First-principles data

monoclinic Ag2ScAlO4 in #10
functional: SevenNet-0 (machine-learned potential)
average volume per atom: 12.8 Å³/atom

rhombohedral La2SnBr2 in #166
functional: PET-OMAD-S+D3(BJ) (machine-learned potential)
average volume per atom: 32.4 Å³/atom

Cs2CdTiO4 in I-4
functional: DFT-r2SCAN
average volume per atom: 20.3 Å³/atom

Zr4N4AtI3 in Amm2
functional: PET-MAD-S 1.6+D3(BJ) (machine-learned potential)
average volume per atom: 24.4 Å³/atom

Ti6Pb2O in P-3m1
functional: PET-MAD-S 1.6 (machine-learned potential)
average volume per atom: 16.7 Å³/atom

orthorhombic AlMo5 in #65, -0.75% biaxial strain in the (010) plane
functional: DFT-HSE06
average volume per atom: 15.1 Å³/atom

TiCo4Pt in F-43m, -1% biaxial strain in the (111) plane
functional: r²SCAN+rVV10
remark: doubtful
average volume per atom: 12.1 Å³/atom

tetragonal V8Re in #139
functional: DFT-PBEsol
average volume per atom: 13.1 Å³/atom

orthorhombic FePtPdNi in #25, -1.2% biaxial strain in the (100) plane
functional: DFT-PBEsol
average volume per atom: 12.9 Å³/atom

W3MoO12 in Pmmm, -0.8% biaxial strain in the (010) plane
functional: vdW-DF
average volume per atom: 14.1 Å³/atom

Cd2ZnS2Te in P3m1, +0.75% uniaxial strain along [1-100]
functional: PET-OMat-S (machine-learned potential)
average volume per atom: 27.3 Å³/atom

NpIr2Si2 in P4/nmm, +0.75% uniaxial strain along [001]
functional: DFT-r2SCAN
remark: not the ground state
average volume per atom: 16.8 Å³/atom

monoclinic Nb2O5 in #12
functional: DFT-r2SCAN
remark: doubtful: a label or description may not fit the structure that was computed
average volume per atom: 17.2 Å³/atom
experimental value: Nb2O5 (C2/c): volume = 11.91 Å³/atom (diffraction)

tetragonal YSb2O4Cl in #123
functional: BLYP+U
average volume per atom: 17.0 Å³/atom

monoclinic Ca2Fe2Ga2C in #12
functional: PET-OMat-S (machine-learned potential)
average volume per atom: 17.5 Å³/atom

Zr4NiGaN2 in P-6m2, -1.5% biaxial strain in the (0001) plane
functional: DFT-PBEsol
average volume per atom: 14.9 Å³/atom

rhombohedral RuCoNi2Si8 in #166, at 12 GPa
functional: HISS
average volume per atom: 12.3 Å³/atom

trigonal Cd3PbSeTe3 in #156
functional: DFT-HSE06
average volume per atom: 36.2 Å³/atom

hexagonal CaZnGe in #194
functional: OFR2
average volume per atom: 21.0 Å³/atom

trigonal NbMo3Se7Te in #156
functional: r²SCAN+D3(BJ)
average volume per atom: 21.3 Å³/atom

tetragonal Pd2CuIn in #123
functional: DFT-r2SCAN
average volume per atom: 15.2 Å³/atom

rhombohedral ZrMnZn3Hg in #160, +0.8% uniaxial strain along [0001]
functional: DFT-PBEsol
average volume per atom: 15.8 Å³/atom

Y2Mo2O7 in Fd-3m, at 15 GPa
functional: DFT-PBEsol
average volume per atom: 11.3 Å³/atom
experimental value: Y2Mo2O7 (Fd-3m) at ambient pressure: volume = 12.17 Å³/atom (diffraction)

trigonal CaZn2O3 in #156, at 6 GPa
functional: DFT-PBEsol
average volume per atom: 12.9 Å³/atom

monoclinic TaWMo2S8 in #8, -2.4% biaxial strain in the (100) plane
functional: rev-vdW-DF2
average volume per atom: 17.5 Å³/atom

rhombohedral GeSnO3 in #160
functional: DFT-HSE06
remark: doubtful: two programs disagree under PBEsol
average volume per atom: 13.6 Å³/atom

tetragonal ScTi4In5 in #123
functional: DFT-PBEsol
average volume per atom: 19.0 Å³/atom

CoNi2In in P4/mmm
functional: MS-B86bl
average volume per atom: 13.1 Å³/atom

tetragonal NbIrCuAl in #129
functional: BEEF-vdW
average volume per atom: 14.7 Å³/atom

trigonal Zr2TiTaS8 in #164
functional: r²SCAN+rVV10
average volume per atom: 21.0 Å³/atom

Pt3Mn4 in R3
functional: DFT-PBEsol
remark: not the ground state; doubtful: the cells may be in different spin or electronic states, so their differences needn't come from the stated change
average volume per atom: 14.2 Å³/atom

monoclinic Pb5Se5S in #12
functional: MACE-MPA-0 (machine-learned potential)
average volume per atom: 29.9 Å³/atom